DFT results

Li2CrOF5 (Cm) by DFT (PBEsol) -> net spin moment 0.11 Bohr magnetons per atom
Ba2 Mn1 Se6 Ti1 (No. 164), +2.25% biaxial strain in the (0001) plane by hybrid DFT (HSE06) (remark: not the ground state) -> net spin moment 0.30 Bohr magnetons per atom
Co1 Ge1 Mn2 (No. 216), +1.5% uniaxial strain along [001] by MS-PBEl -> net spin moment 1.98 Bohr magnetons per atom [experiment: unstrained Co1 Ge1 Mn2 (F-43m): saturation moment per atom 0.7475 μB (polycrystal, 5 K, SQUID)]
TiMn2Ga (Fm-3m), +2.4% biaxial strain in the (001) plane by DFT (r2SCAN) (remark: doubtful) -> net spin moment 1.23 Bohr magnetons per atom
O4 Rb4 Ru1 (No. 12), +3.38% shear strain between [100] and [010] by DFT (r2SCAN) -> net spin moment 0.22 Bohr magnetons per atom
Ag1 Ti1 (No. 51) by WC -> net spin moment 0.53 Bohr magnetons per atom
Cu2 In3 Ti1 Zr2 (No. 38) by HSE03 -> net spin moment 0.09 Bohr magnetons per atom
Ag1 Al1 Ni2 O4 (No. 121), +1.2% biaxial strain in the (110) plane by PBEsol+SOC -> net spin moment 0.50 Bohr magnetons per atom
Al1 Cr1 Ni1 Ti1 (No. 216), +2.4% uniaxial strain along [001], other dimensions held by AM05+SOC -> net spin moment 0.60 Bohr magnetons per atom
NbFeIr6 (P-6m2) by hybrid DFT (HSE06) (remark: not the ground state) -> net spin moment 0.49 Bohr magnetons per atom
Mg2 Mo1 O8 Sc2 W1 (No. 12), at 10 GPa by hybrid DFT (HSE06) (remark: not the ground state) -> net spin moment 0.00 Bohr magnetons per atom
Ag2 Br6 Ru1 (No. 225) by LAK (remark: not the ground state) -> net spin moment 0.22 Bohr magnetons per atom
L12 CrPt₃, +0.75% biaxial strain in the (110) plane by hybrid DFT (HSE06) -> net spin moment 0.88 Bohr magnetons per atom [experiment: unstrained CrPt3 (Cu3Au type, Pm-3m): saturation moment per atom 0.545 μB (0 K, ordered state)]
Mn3 Si1 (No. 225), -3.6% uniaxial strain along [001] by DFT (PBEsol) (remark: doubtful) -> net spin moment 0.29 Bohr magnetons per atom
IrCo7 (Fm-3m) by hybrid DFT (HSE06) -> net spin moment 1.93 Bohr magnetons per atom
Fe2 Ga1 Mn1 (No. 225), on the lattice of MnFe2Si by WC -> net spin moment 0.52 Bohr magnetons per atom